Q: What does PBE+D3 give for 2H-AgGaO2 in No. 194?
A: The calculated largest Eg near the Fermi energy is 0.532 eV and the calculated occupied-unoccupied gap is 0.532 eV.
When AgGaO2 (R-3m) is measured, the optical gap is 2.4 eV (powder, optical onset).

Task: estimate the HSE06@PBE result for a neutral S vacancy (site 8 of 8) in CdZn7S8 in P3m1 (48-atom cell).
Answer: calculated largest Eg near the Fermi energy 2.447 eV and calculated occupied-unoccupied gap 2.447 eV

Task: estimate the HSE06@PBE result for WMoS2Se2 in No. 187.
Answer: calculated largest Eg near the Fermi energy 1.091 eV and calculated occupied-unoccupied gap 1.091 eV
As measured, WMoS2Se2 (alloy, P63/mmc) has an optical gap of 1.74 eV (nanostructure, UV-Vis absorbance).

Q: What does HSE06 give for neutral Vac(Se) (next to 3 Cd and 1 Zn) in CdZn2Se3 in No. 156 (24-atom host supercell)?
A: The calculated largest Eg near the Fermi energy is 1.893 eV and the calculated occupied-unoccupied gap is 1.893 eV.

Task: estimate the PBEsol result for neutral O(i) in Ga2AlN3 in No. 44 (30-atom host supercell).
Answer: calculated largest Eg near the Fermi energy 2.291 eV and calculated occupied-unoccupied gap 2.291 eV
Measurements on Ga2AlN3 (alloy, P63mc) find a band gap of 4.09 eV (film, photoluminescence peak).

Q: What does r2SCAN give for neutral Vac(O) (site 1 of 4) in LiCu3Al4O8 in No. 5 (32-atom host supercell)?
A: The calculated largest Eg near the Fermi energy is 1.834 eV and the calculated occupied-unoccupied gap is 1.834 eV.

Q: What does WC give for ordered Hf0.5Ti0.5O2 in No. 12?
A: The calculated largest Eg near the Fermi energy is 2.713 eV and the calculated occupied-unoccupied gap is 2.713 eV.
In the lab, Hf0.5Ti0.5O2 (orthorhombic, Pbcn) shows an optical gap of 3.42 eV (film, annealed, indirect allowed transition, XPS Hf:Ti 0.38:0.62, optical absorption).

Task: estimate the PBEsol result for Ag(Zn) (site 3 of 3) in ordered Mg0.375Zn0.625Te in No. 25 (1/10 substitution).
Answer: calculated largest Eg near the Fermi energy 1.030 eV and calculated occupied-unoccupied gap 0.000 eV

Task: estimate the HSE06 result for neutral Zr(Hf) (site 1 of 2) in ordered Hf0.75Zr0.25O2 in No. 25 (48-atom host supercell).
Answer: calculated largest Eg near the Fermi energy 6.085 eV and calculated occupied-unoccupied gap 6.085 eV

Task: estimate the PBE+D3(BJ) result for neutral S(Mo) in molybdenite (MoS2) in No. 194 (24-atom host supercell).
Answer: calculated largest Eg near the Fermi energy 0.221 eV and calculated occupied-unoccupied gap 0.000 eV

Q: What does PBE+D3 give for neutral Vac(O) in Cs2O in No. 166 (36-atom host supercell)?
A: The calculated largest Eg near the Fermi energy is 0.348 eV and the calculated occupied-unoccupied gap is 0.000 eV.
As measured, Cs2O (R-3m) has a band gap of 2.0 eV (n-type).

Q: What does LDA give for Al4TeSeS2 in No. 156?
A: The calculated largest Eg near the Fermi energy is 0.248 eV and the calculated occupied-unoccupied gap is 0.248 eV.

Task: estimate the HSE03 result for ScAl3O6 in No. 146.
Answer: calculated largest Eg near the Fermi energy 6.921 eV and calculated occupied-unoccupied gap 6.921 eV

Q: What does HSE06 give for a neutral Si vacancy in GeSiO4 in P2/c (24-atom cell)?
A: The calculated largest Eg near the Fermi energy is 2.820 eV, the calculated occupied-unoccupied gap is 0.389 eV, the M_tot per cell is 4 μ_B and the maximum local spin moment is 0.666 μ_B.

Task: estimate the PBEsol result for neutral Vac(O) in Na3SbO3 in No. 217 (28-atom host supercell).
Answer: calculated largest Eg near the Fermi energy 1.439 eV and calculated occupied-unoccupied gap 1.196 eV

Q: What does revPBE give for rhombohedral BaTiO3 in R3m?
A: The calculated largest Eg near the Fermi energy is 2.385 eV and the calculated occupied-unoccupied gap is 2.385 eV.
In experiments on BaTiO3 (perovskite, P4mm), the band gap is 3.3 eV (approximate).